formula & space group & theory & remark & result & expt. \\
\hline
Lu₅Si₃ & P6₃/mcm, No. 193 & DFT-HSE06 & - & atomic volume 22.6 Å^3/atom & volume = 22.35 Å³/atom (diffraction) \\
B1 YbAs & - & OFR2 & - & atomic volume 23.3 Å^3/atom & volume = 23.12 Å³/atom (diffraction) \\
Pb₄V₂O₄(Se₂O₅)(SeO₃)₄ & Fdd2, No. 43 & r2SCAN+D4 & - & formation energy per atom -1.40 eV/atom & - \\
Ti₃GeC₂ MAX phase & - & OFR2 & - & magnetic moment 0.00 μB per atom & - \\
rock-salt LaS & Fm3̄m, No. 225 & rVV10 & the same as its TO mode, since it is a metal in this method & long-wavelength LO phonon frequency ωLO 251 cm-1 & - \\
Gd₃Ga₅O₁₂ & Ia3̄d, No. 230 & BEEF-vdW & - & aggregate shear modulus 76.3 GPa; aggregate Young's modulus 195 GPa; aggregate Poisson's ratio 0.277; elastic constant C11 241 GPa; elastic constant C12 98.2 GPa; elastic constant C13 98.2 GPa & shear modulus = 88 GPa (garnet, single crystal, average from measured elastic constants, Brillouin scattering), Young's modulus = 225 GPa (single crystal, undoped), Poisson's ratio = 0.281 (garnet, 298 K, Hill average of single-crystal stiffnesses), C11 = 285.9 GPa (garnet, single crystal, 293 K), C12 = 114.9 GPa (garnet, single crystal, 293 K) \\
BaTe₄O₉ & C2/c, No. 15 & PBE0 & - & calculated smallest direct gap 5.23 eV & - \\
CaTaO₂N & Pmc2₁, No. 26 & B3LYP & - & atomic volume 12.6 Å^3/atom & - \\
cubic ZnS & - & revPBE+D3 & - & aggregate shear modulus 31.9 GPa; aggregate Young's modulus 84.2 GPa; aggregate Poisson's ratio 0.320; elastic constant C11 103 GPa; elastic constant C12 65.7 GPa; elastic constant C13 65.7 GPa & shear modulus = 33 GPa (cubic, polycrystal, 293 K), Young's modulus = 74 GPa (polycrystal, CVD, treated at high temperature and pressure), Poisson's ratio = 0.29 (sphalerite, CVD material), C11 = 107.9 GPa (cubic, single crystal, 298 K), C12 = 64.6 GPa (sphalerite, single crystal, 298 K) \\
CsCuZrS₃ & Cmcm, No. 63 & rVV10 & - & calculated smallest direct gap 0.66 eV & band gap = 1.42 eV (diffuse reflectance) \\
Ruddlesden-Popper Sr₂TiO₄ & I4/mmm, No. 139 & DFT-r2SCAN & - & unit-cell parameter a 3.892 Å & a = 3.88, c = 12.6 Å (K2NiF4 type, X-ray diffraction) \\
skutterudite CoAs₃ & Im3̄, No. 204 & DFT-r2SCAN & - & formation energy per atom -0.29 eV/atom & - \\
Mn₂Al₃Si₃O₁₁(OH)₃ & P2₁/m, No. 11 & DFT-r2SCAN & - & calculated bandgap 3.59 eV & - \\
NaMgF3 & Pnma & revPBE & - & elastic constant C33 106 GPa; elastic constant C44 36.9 GPa; elastic constant C66 38.9 GPa & - \\
Bi₂ZnB₂O₇ & Pba2, No. 32 & DFT-r2SCAN & - & formation energy per atom -1.94 eV/atom & - \\
B2 YAu & Pm-3m & DFT-PBEsol & - & formation energy per atom -0.87 eV/atom & - \\